First-principles data

Compound	Symmetry	Case	Method	Remark	Theoretical energy gap [eV]	lab value
MgSc$_2$Se$_4$	I$\bar{4}$2m, #121	-	HSE06	-	3.1	MgSc2Se4 (Fd-3m): band gap 2.3 eV (powder, optical absorption)
Sr$_2$AlNbO$_6$	Fm$\bar{3}$m, #225	-	MS-B86bl	-	3.3	-
CdSnSeTe	P3m1, #156	-	r²SCAN+D3(BJ)	-	0.0	-
ordered Sn$_{0.875}$Si$_{0.125}$	R3m, #160	(11$\bar{2}$0) plane strained biaxially by +1.5%, remaining dimensions unchanged	HSEsol	-	0.0	-
KNaIn2I4	P2/m	-	TASK	-	3.9	-
C15 NbCo$_2$	-	-	SCAN	-	0.0	band gap 0 eV (MgCu2 type, a metal, no gap)
InAu$_2$Sb	Pm, #6	-	HSEsol+SOC	doubtful: it relaxed to a cell whose proportions differ from the given one's by over 8%	0.0	-
RbSe	P$\bar{6}$m2, #187	-	PBEsol	-	0.6	-
Hf4PdPt3Ge4	P-43m	-	rSCAN	-	1.0	-
AgRb$_2$GaF$_6$	P$\bar{3}$m1, #164	-	ωB97X	-	9.9	-
Cs$_2$SrSn$_2$Se$_4$	C2/m, #12	-	HSE06	-	1.2	-
B$_2$AsSb	P$\bar{4}$m2, #115	sheared by +1.5% between the [100] and [001] axes	LDA	-	0.8	-
ScInGa2N4	P3m1	at 4.5 GPa	LDA	-	1.2	-
Y2WN4	Fddd	on the lattice of La2WN4	DSH	-	2.7	-
Cu2GaBTe4	I-4	+1% uniaxial strain along [100]	HSE06	-	1.6	-
Ag$_2$HgSiSe$_4$	I$\bar{4}$2m, #121	sheared by +2.25% between the [110] and [001] axes	revTPSS	doubtful: the gap is so narrow that the bands may be crossed or inverted	0.1	-